## YAlNb<sub>2</sub>O<sub>8</sub> (yttrium aluminum niobium oxide) [C2, No. 5]
SevenNet-0 (machine-learned potential) results
average volume per atom: 11.3 Å³ per atom

## Ti3Ru4Al [Pmmm]
r2SCAN+SOC results
average volume per atom: 14.1 Å³ per atom

## intermetallic Cu<sub>8</sub>LiZn<sub>5</sub> [C2/m, No. 12]
PET-MAD-S 1.6 (machine-learned potential) results
average volume per atom: 12.2 Å³ per atom

## WAlO<sub>4</sub> (tungsten aluminum oxide) [Cmmm, No. 65]
r²SCAN results
average volume per atom: 9.9 Å³ per atom
measured: WAlO4 (C2/m): volume 9.78 Å³/atom (diffraction)